ScCoBC (Pmc2_1, no. 26)
functional: HSE06
remark: doubtful: it includes the strain energy of another functional's geometry
energy relative to the Pmm2 order: -42.20 meV/atom

TiNiSn (F-43m), on the lattice of ZrNiSn
functional: PBEsol
largest spin moment on one atom: 0.000 μB
Poisson's ratio (Hill average): 0.223
longitudinal speed of sound in a polycrystal: 4.909 km/s
transverse speed of sound in a polycrystal: 2.930 km/s
elastic Debye temperature: 364.1 K
experiment: unstrained TiNiSn (F-43m): Debye temperature 417 K (calorimetric, low-temperature specific heat); unstrained TiNiSn (half-Heusler, F-43m): Poisson's ratio 0.271 (polycrystal, hot-pressed)

Au5Zn3 (P4/mmm, no. 123), biaxially strained by +1% in the (001) plane
functional: HSE06
volume: 16.4 Å³/atom

YZnGa (P-6m2, no. 187)
functional: PBEsol
density: 6.381 g/cm³
mean distance to the nearest neighbour: 2.699 Å
lattice constant a: 4.348 Å
lattice constant c: 3.560 Å
shortest distance from Ga to another atom: 2.511 Å

ordered Mg0.5Zn0.5MoN2 (P-3m1, no. 164), uniaxial [0001] strain of -3.6%
functional: r2SCAN
lattice constant a: 2.917 Å
lattice constant c: 10.44 Å
density: 7.283 g/cm³
mean distance to the nearest neighbour: 2.121 Å
shortest distance from Mo to its first shell of neighbours: 2.109 Å
longest distance from Mo to its first shell of neighbours: 2.119 Å

Li7Al3 (C2/m, no. 12)
functional: PET-MAD-S 1.6 (machine-learned potential)
formation energy: -0.12 eV/atom

WSSe (P-6m2, no. 187)
functional: GLLB-SC
electron effective mass: 0.41 m_e

Cs6RbKHg4P4 (Cm)
functional: PBEsol
formation energy: -0.23 eV/atom

TiFe2In (P4/mmm, no. 123)
functional: r2SCAN
remark: doubtful
density of states within about 0.2 eV of the Fermi level: 0.714 states/eV per atom
mean Fermi velocity: 2.778 10⁵ m/s
spin polarisation near the Fermi level: -30.53 %
shear modulus (Hill average): 59.46 GPa
Young's modulus (Hill average): 149.9 GPa
elastic constant C11: 148.4 GPa

Mg4Sb2N (I4/mmm), on the lattice of Mg4Bi2N
functional: HSE03
calculated band gap: 0.00 eV

HfFeAs (P-62m)
functional: MS1
remark: not the ground state; doubtful
formation energy: -0.77 eV/atom

USi2 (I4_1/amd, no. 141)
functional: PET-OMat-S (machine-learned potential)
remark: without LO-TO splitting
highest zone-center phonon: 485 cm-1

Mn3Cu2Zn3 (Immm, no. 71)
functional: TM
density of states within about 0.2 eV of the Fermi level: 0.686 states/eV per atom
spin polarisation near the Fermi level: -48.74 %
largest spin moment on one atom: 3.517 μB

AmOCl, atomically thin sheet
functional: PBEsol
remark: without LO-TO splitting
highest zone-center phonon: 485 cm-1

SnMoSSe3 (Pm, no. 6)
functional: r²SCAN+rVV10
mean distance from the Mo site to its 6 nearest neighbours: 2.520 Å

Fe2CoAlC (P4/mmm, no. 123)
functional: LDA
remark: doubtful; without LO-TO splitting
highest zone-center phonon: 749 cm-1

LiSbO3 (R-3c, no. 167)
functional: PBEsol
formation energy: -1.70 eV/atom

Sc2Ir3PdSi4 (P-4m2, no. 115)
functional: r2SCAN
remark: without LO-TO splitting
highest zone-center phonon: 488 cm-1

Ta3Ru3Ga2 (R3m, no. 160)
functional: HSE06
density of states within about 0.2 eV of the Fermi level: 0.407 states/eV per atom

LaYNi4Ga2 (P-6m2), +2.4% biaxial strain in the (0001) plane
functional: HSE06
density of states within about 0.2 eV of the Fermi level: 0.470 states/eV per atom
energy relative to the unstrained cell: 13.00 meV/atom
mean in-plane stress, positive in tension: 4.848 GPa

4H-SnS2, uniaxial [11-20] strain of +2%
functional: DD-r²SCANH
calculated smallest direct gap: 2.737 eV
median energy of the optical transitions: 6.854 eV
experiment: unstrained SnS2 (P-3m1): smallest direct gap 2.88 eV (optical measurement)

BaAg2GaSe4 (I-42m, no. 121)
functional: MS0
formation energy: -0.82 eV/atom

Fe4Pt5Ni (P4/mmm, no. 123)
functional: optPBE-vdW
calculated band gap: 0.00 eV

Fe2S3N (Cc, no. 9)
functional: HSE12s
magnetic moment: 0.17 μB/atom

Na2SrBe2F8 (R-3m, no. 166), applied [11-20]–[1-100] shear of +1.2%
functional: PBEsol
electron effective mass: 0.55 m_e

Pt3Ag2Cu2 (I4mm)
functional: SevenNet-0 (machine-learned potential)
lowest optical phonon at the zone centre (negative if imaginary): 47.96 cm⁻¹

ZrBr2Cl (Amm2, no. 38)
functional: r²SCAN+D3(BJ)
formation energy: -1.90 eV/atom

BaYCu2Si2 (P-3m1, no. 164)
functional: r2SCAN
density: 5.250 g/cm³
mean distance to the nearest neighbour: 2.709 Å
lattice constant a: 4.267 Å
lattice constant c: 8.214 Å
mean distance from the Si site to its 3 nearest neighbours: 2.465 Å

ScSb (P63/mmc), started as NiAs type
functional: HSE06
transverse speed of sound in a polycrystal: 2.858 km/s
elastic Debye temperature: 319.4 K

NbMoS2Se2 (R3m, no. 160), pressure: 3 GPa
functional: HSE06
density of states within about 0.2 eV of the Fermi level: 0.312 states/eV per atom

In2Ga3P5 (Imm2)
functional: HSE06
longest distance from Ga to its first shell of neighbours: 2.409 Å

Ti2FePd9 (P4/mmm, no. 123), applied [001]–[100] shear of +4.5%
functional: r2SCAN
density of states within about 0.4 eV of the Fermi level: 0.478 states/eV per atom
spin polarisation near the Fermi level: -18.53 %
largest spin moment on one atom: 3.561 μB